TiVO4 (I-4m2, #119)
functional: LDA
density of states within about 0.2 eV of the Fermi energy: 0.547 states/eV per atom
spin polarisation near the Fermi level: 89.11 %
maximum local spin moment: 0.860 μB

ordered In0.75Ga0.25Se (Pm, #6), -1.2% axial strain in the [100] direction
functional: PBE+D3(BJ)
distance from selenium to the furthest atom in its first coordination sphere: 2.671 Å
average transverse strain: 0.327 %

Y2HfGeO7 (Cm, #8)
functional: HSE06
theoretical E_g^dir: 6.121 eV

CaPdF6 (R-3, #148)
functional: PBE
remark: doubtful
n_e − n_o: 0.034

CsLiNiF6 (F-43m, #216)
functional: PBEsol
mean atomic volume: 16.4 Å³/atom

ordered Zr0.5Ti0.5Si (P-6m2, #187)
functional: PET-OMAD-S (machine-learned potential)
mean atomic volume: 17.5 Å³/atom

chromium nitride (P-6m2, #187), fixed WN cell
functional: PBEsol
mean nearest-neighbour distance: 2.183 Å
average nearest-neighbor distance at the 6-coordinate Cr site: 2.183 Å

molybdenum diselenide, 2D slab, isotropic in-plane strain of -2%
functional: HSE06@PBE
theoretical E_g^dir: 2.157 eV

FeCo2Ni (P4/mmm), +3.6% biaxial strain in the (001) plane
functional: EAM (force field)
mean atomic volume: 11.2 Å³/atom

Sr2CuTl2O6 (Cmce, #64), -0.8% axial strain in the [010] direction
functional: MACE-MPA-0 (machine-learned potential)
E(ε) − E(0): 0.269 meV per atom
uniaxial stress (tension positive): -0.714 GPa

ordered InP0.8As0.2 (R3m, #160)
functional: LDA
mean atomic volume: 25.3 Å³/atom

La2YAlO6 (P-6m2, #187), fixed La2ScAlO6 cell
functional: PBEsol0
theoretical band-gap energy: 5.79 eV

Ga3P2As (Imm2, #44), fixed In3P2As cell
functional: GFN1-xTB (tight binding)
bulk modulus: 28 GPa

LaAlGa2O6 (R3)
functional: AM05
electron effective mass: 0.33 m0

tetragonal lead titanate (P4mm, #99), +3% strain along [001], no Poisson relaxation
functional: PBEsol
mean nearest-neighbour distance: 1.987 Å
shortest O–neighbor distance in the first coordination shell: 1.750 Å
distance from oxygen to the furthest atom in its first coordination sphere: 1.977 Å

chalcopyrite lithium indium diselenide (I-42d, #122)
functional: PBE+D3(BJ)
mean atomic volume: 25.7 Å³/atom

rock-salt indium antimonide (Fm-3m, #225)
functional: r2SCAN
mean atomic volume: 28.2 Å³/atom
experiment: InSb (F-43m): volume 34.12 Å³/atom (diffraction)

TaCoNi2Al2 (Amm2, #38)
functional: AM05
ΔH_f: -0.44 eV/atom

MgCd2ZnO4 (Amm2, #38), ε_biax = -3.6% in the (001) plane
functional: PBEsol
theoretical E_g^dir: 0.283 eV

silica (Ama2, #40), ε_biax = +1% in the (100) plane
functional: Vashishta (force field)
E(ε) − E(0): 0.562 meV per atom
average in-plane stress (tensile positive): 0.612 GPa

GePb2C2 (R3m, #160)
functional: rev-vdW-DF2
volumetric mass density: 9.064 g/cm³
mean nearest-neighbour distance: 2.217 Å
lattice constant a: 3.205 Å
c: 63.16 Å
average first-shell bond length around the Pb site: 2.308 Å

ScBi2FeO6 (R3, #146)
functional: PBEsol
remark: doubtful
electron effective mass: 3.40 m0

SnCuO2 (P4mm, #99)
functional: vdW-DF-cx
remark: doubtful: it relaxed to a cell whose proportions differ from the given one's by over 8%
ΔH_f: -0.90 eV/atom

KFeSiO4 (Pna2_1, #33)
functional: PBE+U
ΔH_f: -2.51 eV/atom

H4CoO2BrCl (Cm, #8), AFM, alternating (001) planes
functional: LDA+U
remark: doubtful
magnetic moment: 0.00 μB per atom

Au7Cu3 (C2, #5), ε_biax = +1.5% in the (100) plane
functional: PBE
lattice constant a: 9.731 Å
unit-cell edge length b: 5.069 Å
c: 7.348 Å
volumetric mass density: 15.53 g/cm³
mean nearest-neighbour distance: 2.758 Å
shortest Cu–neighbor distance in the first coordination shell: 2.725 Å

ordered Sn0.25Si0.75 (P3m1, #156), under 1.5 GPa
functional: PBEsol
density of states within about 0.4 eV of the Fermi energy: 0.177 states/eV per atom

Y2PF3 (Cmmm), at 2 GPa
functional: PBEsol
direction-averaged hole mass m_h (harmonic mean): 1.949 m0

InAlPAs (Pmm2, #25)
functional: PBEsol
theoretical E_g^dir: 0.808 eV

ordered AlAs0.75Sb0.25 (R3m, #160), under 8 GPa
functional: PBE
remark: without LO-TO splitting
highest optical phonon frequency at Γ: 413 cm-1

titanium (Im-3m, #229)
functional: GFN1-xTB (tight binding)
mean atomic volume: 17.8 Å³/atom
experiment: volume 17.68 Å³/atom (298 K, diffraction)

zinc tin arsenide (R3m, #160)
functional: LDA
ΔH_f: -0.12 eV/atom
experiment: ZnSnAs2 (I-42d): formation enthalpy -58.6 kJ/mol